At the DFT (r2SCAN) level, rhombohedral ordered In₀.₄Al₀.₆As₀.₈P₀.₂ (space group R3m) shows a lowest optical-branch frequency at the BZ center (negative for an imaginary mode) of 37.92 1/cm, an average lattice thermal conductivity at 300 K of 22.17 W/m·K, a lattice contribution to the thermal conductivity normal to the c axis at 300 K of 26.55 W/m·K, a c-axis phonon thermal conductivity κ_ph at T = 300 K of 13.41 W/m·K and an average κ_L at 300 K (isotopically pure) of 22.20 W/m·K.
When unstrained WSe2 (2H, P63/mmc) is measured, the band gap is 1.2 eV. According to HSE06+D3, 2H-tungsten diselenide (+4.5% shear deformation between [11̄00] and [112̄0]) has a computed energy gap of 1.51 eV.
According to rSCAN, hexagonal BaAuSi (space group P6̄m2) has a formation energy from the elements of -0.64 eV per atom.
At the DD-r2SCANH level, Al5As2P3 (space group R3m) (+1.5% biaxial strain in the (0001) plane, other dimensions held) shows a computed energy gap of 2.34 eV.
According to DFT (r2SCAN), orthorhombic ordered Al₀.₅Ga₀.₅P₀.₂₅As₀.₇₅ (space group Pmm2) has a computed energy gap of 1.59 eV.
At the DFT (r2SCAN) level, Y2CoRh2Ge (space group C2/m) shows a density ρ of 8.410 g/cm³, an average nearest-neighbor distance ⟨d_NN⟩ of 2.630 Å, a unit cell dimension a of 8.592 Å, a lattice parameter b of 5.561 Å, a lattice parameter c of 4.904 Å and a conventional unit cell angle β of 119.7 °.
At the DFT (r2SCAN) level, Ga3AlP2As2 (space group P3m1) (+1.6% uniaxial strain along [1-100]) shows a mean strain normal to the load axis of -0.336 %.
At the MACE-MPA-0 (machine-learned potential) level, monoclinic ordered Zn₀.₅Cd₀.₅Se₀.₂₅Te₀.₇₅ (space group C2) shows an incompressibility of 42 GPa.